Simulation summary

Within TPSS, trigonal CSi3 in #156 (under uniaxial strain of +0.5% in the [0001] direction) is found to have a calculated E_g of 0.00 eV.
Within LAK, orthorhombic AlGaNP in #25 is found to have a calculated E_g of 0.29 eV.
tetragonal In2SrSi2 in #99 was studied in TPSS, where its calculated E_g equals 0.00 eV.
SrPbRu2O6 in Pmma (Pmma order with 33% unlike pairs) was studied in DFT-HSE06, where its calculated E_g equals 0.00 eV.
AlScO3 in Pm-3m was studied in DFT-HSE06, where its calculated E_g equals 2.82 eV.
When PdO (P42/mmc) is measured, the optical gap is 0.8 eV (298 K, Kramers-Kronig analysis). palladinite (palladous oxide) was studied in DFT-PBEsol, where its calculated E_g equals 0.00 eV.
monoclinic MoTaC2 in #12 was studied in DFT-PBE, where its calculated E_g equals 0.00 eV.
Within DFT-PBE, monoclinic ordered WTaGe1.5Si2.5 in #6 is found to have a calculated E_g of 0.00 eV.
Within DFT (LDA), monoclinic ZnPdMg4 in #12 (under uniaxial strain of -1% in the [010] direction) is found to have a calculated E_g of 0.00 eV.
trigonal ordered Sn0.5Si1.5Ge3Pb in #157 ((0001)-plane biaxial strain: -2.4%, cell clamped out of plane) was studied in HSE03, where its calculated E_g equals 0.00 eV.
Within r²SCAN+D3(BJ), orthorhombic PAsO4 in #62 ((100)-plane biaxial strain: -3%, cell clamped out of plane) is found to have a calculated E_g of 5.43 eV.
orthorhombic ordered Na0.5Li0.5BF4 in #38 (biaxial ε_∥ = +0.5%, (010) plane) was studied in DFT-PBEsol, where its calculated E_g equals 8.06 eV.
Within DFT-PBEsol, Pb2HfTiO6 in I4mm is found to have a calculated E_g of 2.24 eV.
Within HSE06@PBE, trigonal ordered Hf0.4Zr0.6S1.4Se0.6 in #156 is found to have a calculated E_g of 1.28 eV.
When HgCr2S4 (Fd-3m) is measured, the optical gap is 1.4 eV (optical absorption edge). Within DFT-PBE, spinel mercury thiochromite is found to have a calculated E_g of 0.00 eV.
In the lab, LiNbO3 (R3c) shows an optical gap of 3.78 eV (ferroelectric, direct, optical absorption). Within PW91, ferroelectric lithium metaniobate is found to have a calculated E_g of 3.51 eV.